Computed values

| Crystal | Symmetry | System | Functional | Remark | Result | experiment |
|---|---|---|---|---|---|---|
| MgZnTe2 | R3m | - | DFT (PBEsol) | doubtful | low-frequency dielectric constant 9.8 | - |
| WC | #63 | - | LAK | - | computed band gap 0.00 eV | WC (P-6m2): band gap = 0 eV (a metal, no gap) |
| Mg6ZnS7 | #166 | uniaxially strained by +0.75% along [0001] | MACE-MPA-0 (machine-learned potential) | - | cell volume per atom 17.7 A^3/atom | - |
| InAl5N6 | #8 | - | GLLB-SC | - | computed band gap 3.98 eV | - |
| W2MoS4Se2 | - | sheet | RPBE | doubtful | E_vac − E_VBM 5.72 eV | - |
| Ba3TaPb2O9 | #123 | - | SevenNet-l3i5 (machine-learned potential) | - | single-crystal elastic constant C44 52.63 GPa | - |
| MgCuO2 | #38 | - | DFT (PBEsol) | - | cell volume per atom 10.7 A^3/atom | - |
| AlSb | #194 | - | DFT (PBE) | doubtful: it includes the strain energy of another functional's geometry | formation enthalpy 0.02 eV atom⁻¹ | AlSb (zincblende, F-43m): formation enthalpy = -50.2 kJ/mol (300 K) |
| Hf3Co3GeSi2 | #189 | in the Ti3Co3GeSi2 lattice | WC | - | N(E) within ~0.2 eV of EF 0.605 states/eV per atom | - |
| La4Al3FeO12 | #229 | biaxial ε∥ = +1.2%, (001) plane | DFT (PBEsol) | - | net magnetic moment μ 0.25 μB per atom | - |
| NbTiMoN3 | Amm2 | +1.6% biaxial strain in the (001) plane | optB88-vdW | - | cell volume per atom 10.5 A^3/atom | - |
| rutile RhO2 | - | - | DFT (r2SCAN) | doubtful: it includes the strain energy of another functional's geometry | formation enthalpy -1.00 eV atom⁻¹ | formation enthalpy = -245 kJ/mol (extrapolated from measurements at 850 to 1,050 K, at 298 K, from a solid-state electrochemical cell's emf) |
| Au4InAs | #216 | - | DFT (PBEsol) | - | cell volume per atom 19.5 A^3/atom | - |
| AuSbS2 | #160 | - | DFT (r2SCAN) | doubtful: it includes the strain energy of another functional's geometry | formation enthalpy 0.02 eV atom⁻¹ | - |
| IrCoNi2Si4 | #6 | biaxial ε∥ = -1.2%, (001) plane | DFT (PBEsol) | - | cell volume per atom 12.2 A^3/atom | - |
| AuCuSnBi | #156 | biaxial ε∥ = +1%, (11-20) plane | DFT (r2SCAN) | - | N(E) within ~0.2 eV of EF 0.422 states/eV per atom; Fermi velocity averaged over the Fermi surface 8.440 10⁵ m/s; strain-induced change in total energy 1.410 meV/atom; mean in-plane stress (negative in compression) 0.975 GPa | - |
| Bi2Sb2Se3Te3 | #8 | - | HSE03 | doubtful: the step to a band edge, which was taken from another method's bands, may not hold here | computed band gap 0.20 eV | - |
| Tl2LiInCl6 | #123 | - | DFT (PBEsol) | - | CBM effective mass 0.59 m_0 | - |
| Li2GaAlO4 | #20 | biaxial ε∥ = +2%, (001) plane | DFT (PBE) | - | computed band gap 3.72 eV | - |
| PbCl2 | - | sheet, on the lattice of PbBr2 | DFT (PBEsol) | - | computed smallest valence-to-conduction band gap at the same k-point 3.608 eV | - |
| ordered Ta0.5Nb0.5N | #59 | at p = 2.5 GPa | r²SCAN+rVV10 | - | N(E) within ~0.2 eV of EF 0.396 states/eV per atom | - |
| Fe6NiO8 | #2 | - | PBE+U | - | formation enthalpy -1.47 eV atom⁻¹ | - |
| Sc2Ni2SnS | #160 | +2% (0001) biaxial strain, out-of-plane dimension fixed | DFT (PBEsol) | doubtful | N(E) within ~0.2 eV of EF 0.146 states/eV per atom | - |
| Hg3Se2Te | Imm2 | - | DFT (PBE) | doubtful | formation enthalpy -0.23 eV atom⁻¹ | - |
| PdAu2Sn | #225 | - | DFT (PBEsol) | - | formation enthalpy -0.16 eV atom⁻¹ | - |
| Y3Sc2GaN6 | #156 | - | DFT (PBE) | - | computed band gap 0.32 eV | - |
| Na2SeO4 | #70 | uniaxially strained by +1.6% along [001] | PBE+D3(BJ) | - | computed smallest valence-to-conduction band gap at the same k-point 2.939 eV | - |
| MnAs | #194 | starting from the P63/mmc structure | DFT (PBEsol) | - | N(E) within ~0.2 eV of EF 0.711 states/eV per atom; Fermi velocity averaged over the Fermi surface 3.598 10⁵ m/s; spin polarization near the Fermi level -13.44 %; maximum spin magnetic moment on a single atom 2.464 μB; relative energy vs. the Pnma polymorph 96.04 meV/atom | ordered moment = 2.7 μB (NiAs type, powder, for Mn, 293 K, magnetic form factor extrapolated to zero scattering vector, neutron diffraction) |
| TiMoAl4 | #22 | - | PET-OMat-S (machine-learned potential) | without LO-TO splitting | highest optical phonon frequency at Γ 369 1/cm | - |
| Na6CS | #187 | - | PET-MAD-S 1.6 (machine-learned potential) | - | formation enthalpy 0.04 eV atom⁻¹ | - |
| Mg2Cd2SeTe3 | #42 | biaxial ε∥ = +2.4%, (001) plane | DFT (PBEsol) | without LO-TO splitting | highest optical phonon frequency at Γ 263 1/cm | - |
| In5BP2As4 | P1 | - | DFT (PBEsol) | doubtful: it includes the strain energy of another functional's geometry | formation enthalpy -0.02 eV atom⁻¹ | - |